Calculated properties

Measurements on unstrained WC (WC type, P-6m2) find a resistivity of 19.2 μΩ cm. With PBEsol, we obtain for hexagonal tungsten monocarbide (+2.25% biaxial strain parallel to (101̄0)) an electrical resistivity at 300 K of 12.4 μΩ-cm.
In the lab, TiN (Fm-3m) shows a resistivity of 21.7 μΩ cm (face-centred cubic). With r2SCAN, we obtain for osbornite (titanium mononitride) an electrical resistivity at 300 K of 16.8 μΩ-cm.
Experiment gives unstrained Pt (Fm-3m) a resistivity of 10.6 μΩ cm (bulk). Calculations on fcc platinum (-2.4% [110] uniaxial strain, lateral dimensions fixed) with PBEsol yield an electrical resistivity at 300 K of 7.1 μΩ-cm.
Experimentally, unstrained Na (Im-3m) has a resistivity of 4.88 μΩ cm (298 K). With PBEsol, we obtain for body-centered cubic elemental sodium (shear strain of +3.38% between the [110] and [001] directions) an electrical resistivity at 300 K of 3.6 μΩ-cm.
With r2SCAN, we obtain for Cu3Au-type Ir₃Hf an electrical resistivity at 300 K of 10.8 μΩ-cm.
Calculations on B11 TiAg in P4/nmm (+1.5% biaxial strain in the (001) plane) with PBEsol yield an electrical resistivity at 300 K of 9.7 μΩ-cm.
Calculations on cubic GaLi in Fd3̄m, cubic with PBEsol (remark: doubtful) yield an electrical resistivity at 300 K of 36.4 μΩ-cm.
Calculations on α-nickel monosulfide with PBEsol yield an electrical resistivity at 300 K of 40.8 μΩ-cm.
Calculations on tetragonal Mo₂W in I4/mmm, tetragonal (constrained to the TiMo₂ lattice) with PBEsol yield an electrical resistivity at 300 K of 5.7 μΩ-cm.
Calculations on L12 Ni₃Ge (at p = 8 GPa) with PBEsol (remark: doubtful) yield an electrical resistivity at 300 K of 32.7 μΩ-cm.
Experimentally, unstrained AuLuGe (P63mc) has a resistivity of 90 μΩ cm (polycrystal, 300 K). With PBEsol, we obtain for hexagonal AuLuGe in P6₃mc, hexagonal ((0001) in-plane biaxial strain of +4.5%, no out-of-plane cell relaxation) (remark: doubtful) an electrical resistivity at 300 K of 64.8 μΩ-cm.
With r2SCAN, we obtain for rhombohedral TiHfC in R3m, rhombohedral an electrical resistivity at 300 K of 33.4 μΩ-cm.
With PBEsol, we obtain for trigonal Re₂Nb in P3̄m1, trigonal an electrical resistivity at 300 K of 15.7 μΩ-cm.
Calculations on CsCl-type RuSc (-0.5% biaxial strain parallel to (001)) with PBEsol (remark: doubtful: the k-mesh, or the interpolation on it, may be too coarse) yield an electrical resistivity at 300 K of 7.8 μΩ-cm.
In experiments on unstrained In (body-centred tetragonal, I4/mmm), the resistivity is 8.37 μΩ cm (293 K). With PBEsol, we obtain for body-centered tetragonal indium metal (under uniaxial strain of -2.4% in the [100] direction) an electrical resistivity at 300 K of 7.4 μΩ-cm.
Measurements on TiAl (phase not stated) find a resistivity of 48.5 μΩ cm (fused sample). Calculations on gamma-titanium monoaluminide in P4/mmm, tetragonal with r2SCAN yield an electrical resistivity at 300 K of 17.1 μΩ-cm.
With PBEsol, we obtain for trigonal AgRhIr₂ in P3m1, trigonal an electrical resistivity at 300 K of 8.5 μΩ-cm.
Experiment gives unstrained CoAl (Pm-3m) a resistivity of 14 μΩ cm (295 K). Calculations on CsCl-type cobalt monoaluminide (-1.6% biaxial strain parallel to (001)) with PBEsol yield an electrical resistivity at 300 K of 4.5 μΩ-cm.
With PBEsol, we obtain for tetragonal TiTaC₂ in P4̄m2, tetragonal an electrical resistivity at 300 K of 15.0 μΩ-cm.
Experiment gives unstrained ZrN (fcc, Fm-3m) a resistivity of 21 μΩ cm. Calculations on rock-salt zirconium mononitride in Fm3̄m, cubic (shear strain of +0.75% between the [110] and [001] directions) with PBEsol yield an electrical resistivity at 300 K of 11.3 μΩ-cm.
In experiments on AuScGe (P63mc) at ambient pressure, the resistivity is 60 μΩ cm (polycrystal, 300 K). With PBEsol, we obtain for hexagonal AuScGe in P6₃mc, hexagonal (at p = 10 GPa) (remark: doubtful) an electrical resistivity at 300 K of 47.2 μΩ-cm.
With PBEsol, we obtain for trigonal WHfSi in P3m1, trigonal (remark: doubtful) an electrical resistivity at 300 K of 69.8 μΩ-cm.
As measured, TiAl3 (I4/mmm) has a resistivity of 20 μΩ cm (film, approximate value). With PBEsol, we obtain for D022 TiAl3 in I4/mmm (+1.5% biaxial strain in the (001) plane, other dimensions held) an electrical resistivity at 300 K of 11.6 μΩ-cm.
Calculations on cubic AgW₃ in Pm3̄m, cubic with r2SCAN yield an electrical resistivity at 300 K of 12.8 μΩ-cm.